{"compound": "Sr3Ti2RuO9", "space_group": "Cmmm", "system": "Nb at the Ti position, substitution level 1/4", "method": "DFT (r2SCAN)", "remark": "doubtful", "spin polarization P close to the Fermi level [%]": -73.81}
{"compound": "LiSnS2", "space_group": "R-3m", "system": "neutral missing Li atom, relative to the pure elements, supercell of 28 atoms", "method": "SG4", "energy of formation [eV]": 1.86}
{"compound": "Sr3Ca3As4P2", "space_group": "P-62m", "system": "neutral Ca-on-Sr antisite, 36-atom cell", "method": "hybrid DFT (HSE06)", "calculated largest eigenvalue gap in the neighborhood of the Fermi level [eV]": 0.708, "calculated energy gap between occupied and unoccupied states [eV]": 0.708}
{"compound": "Ti4C2PSe", "space_group": "P-6m2", "method": "r2SCAN+SOC", "remark": "doubtful: it includes the strain energy of another functional's geometry", "heat of formation [eV atom⁻¹]": -1.21}
{"compound": "Fr2Se3", "space_group": "Cc", "method": "r2SCAN0", "calculated largest eigenvalue gap in the neighborhood of the Fermi level [eV]": 2.539, "calculated energy gap between occupied and unoccupied states [eV]": 2.539}
{"compound": "Mn8GaGe3", "space_group": "Amm2", "method": "DFT (r2SCAN)", "spin polarization P close to the Fermi level [%]": -40.01, "largest atomic spin magnetic moment [μ_B]": 3.991}
{"compound": "ullmannite-type IrSbSe", "space_group": "P2_13", "system": "Ru at the Ir position, substitution level 1/8", "method": "MACE-MPA-0+D3(BJ) (machine-learned potential)", "substitution energy [eV]": 0.45}
{"compound": "beta-tungsten monoboride", "system": "Ga at the B position, substitution level 1/14", "method": "DFT (PBEsol)", "average DOS within approximately ±0.4 eV of the Fermi level [states/eV per atom]": 0.382}
{"compound": "β-gallium telluride", "method": "RS-DDH", "calculated largest eigenvalue gap in the neighborhood of the Fermi level [eV]": 0.902, "calculated energy gap between occupied and unoccupied states [eV]": 0.902, "measured": "GaTe (P63/mmc): smallest direct gap = 1.45 eV (film, optical transmission)"}
{"compound": "Li3Hg2In3Se8", "space_group": "P-4", "method": "DFT (r2SCAN)", "incompressibility [GPa]": 37}
{"compound": "La2Ce4CoSn2", "space_group": "Amm2", "method": "DFT (PBEsol)", "heat of formation [eV atom⁻¹]": -0.32}
{"compound": "nickel tungstate", "space_group": "C2/m", "method": "DFT (r2SCAN)", "heat of formation [eV atom⁻¹]": -1.97, "measured": "NiWO4 (P2/c): formation enthalpy = -270.9 kcal/mol (298 K)"}
{"compound": "monoclinic aluminum niobate", "space_group": "C2/m", "method": "hybrid DFT (HSE06)", "calculated largest eigenvalue gap in the neighborhood of the Fermi level [eV]": 5.129, "calculated energy gap between occupied and unoccupied states [eV]": 5.129}
{"compound": "MnAl3", "space_group": "Fmmm", "method": "HISS", "calculated bandgap energy [eV]": 0.00, "measured": "MnAl3 (phase not stated): band gap = 0 eV (metallic, no gap)"}
{"compound": "MnBSi(010)", "space_group": "P2_1/m", "system": "t_film = 5.7 Å", "method": "DFT (PBEsol)", "specific surface energy [J m-2]": 2.74}
{"compound": "Nb6NiCu", "space_group": "I4/mmm", "system": "neutral missing Nb atom (next to 2 Cu, 10 Nb and 2 Ni), relative to the pure elements, supercell of 32 atoms", "method": "MACE-MPA-0 (machine-learned potential)", "energy of formation [eV]": 2.25}